DFT results

MnGa4 (Im-3m) / GGA-PBEsol / DOS within ~0.4 eV of E_F 0.380 states/eV per atom / highest spin moment of any atom 1.078 Bohr magnetons; vs experiment: ordered moment 0.8 μB (for Mn, at 1.5 K, by neutron powder diffraction, on a polycrystal)
Sr2MoO5 (C2/m), Pb substituting for Sr (6-fold site), 1 in 8 / r²SCAN / ΔE_sub 3.54 eV
NiPdCo3 (Cmcm, #63), (001) slab, 4.0-Å-thick slab / r²SCAN / work function Φ 4.77 eV
ZnHgMgS3 (Imm2, #44), (010) slab, 8.0-Å-thick slab / HSE / mean nearest-neighbor separation 2.370 Å / extent of the slab's atomic coordinates along the surface normal 6.362 Å / closest atom–atom distance 2.288 Å